Calculated properties

Measurements on BaI2 (Pnma) find a volume of 42.18 Å³/atom (diffraction). barium diiodide (BaI2) (P-62m, no. 189) was studied in PBEsol+D3(BJ), where its volume per atom equals 38 Å3/atom.
inverse Heusler Cr2CoAl was studied in PBE (remark: doubtful), where its volume per atom equals 12 Å3/atom.
Experiment gives NaO (P-62m) a volume of 12.48 Å³/atom (diffraction). disodium peroxide (NaO) (P4_2/mmc, no. 131) was studied in SevenNet-l3i5 (machine-learned potential), where its volume per atom equals 18 Å3/atom.
In5P2As3 (R3m, no. 160) ((11-20)-plane biaxial strain: +1.5%) was studied in PET-OMAD-S (machine-learned potential), where its volume per atom equals 28 Å3/atom.
ZrRuN2 (R-3m, no. 166) was studied in PBE, where its volume per atom equals 11 Å3/atom.
Within SevenNet-0 (machine-learned potential), InGa2AlO6 (R3, no. 146) (-2.25% strain applied along the [1-100] axis) is found to have a volume per atom of 10 Å3/atom.
When WC (P-6m2) is measured, the volume is 10.38 Å³/atom (diffraction). tungsten monocarbide (WC) (F-43m, no. 216) was studied in PBEsol, where its volume per atom equals 13 Å3/atom.
GeSi3 (P3m1) (+2% biaxial strain in the (10-10) plane) was studied in PBEsol, where its volume per atom equals 22 Å3/atom.
Within MACE-MPA-0 (machine-learned potential), RbInPdO3 (Imm2) is found to have a volume per atom of 15 Å3/atom.
Within r2SCAN, TaNbWC3 (P3m1, no. 156) (-0.75% strain applied along the [0001] axis) is found to have a volume per atom of 11 Å3/atom.
Zr3TiO8 (C222) (-1.5% biaxial strain in the (100) plane) was studied in MACE-MPA-0 (machine-learned potential), where its volume per atom equals 14 Å3/atom.
Within PBE, LaZr3Si4 (Pm) is found to have a volume per atom of 20 Å3/atom.
SrMgHfZrO6 (Pmm2) (at 4 GPa) was studied in PBEsol, where its volume per atom equals 14 Å3/atom.
HfZrVN3 (P3m1, no. 156) was studied in LDA (remark: doubtful), where its volume per atom equals 10 Å3/atom.
Measurements on Fe (Im-3m) find a volume of 11.70 Å³/atom (8 K, diffraction). bcc elemental iron was studied in r2SCAN, where its volume per atom equals 12 Å3/atom.
Measurements on SiC (51-layer polytype, R3m) find a volume of 10.34 Å³/atom (diffraction). 4H-carborundum (P6_3mc, no. 186) was studied in PBE, where its volume per atom equals 10 Å3/atom.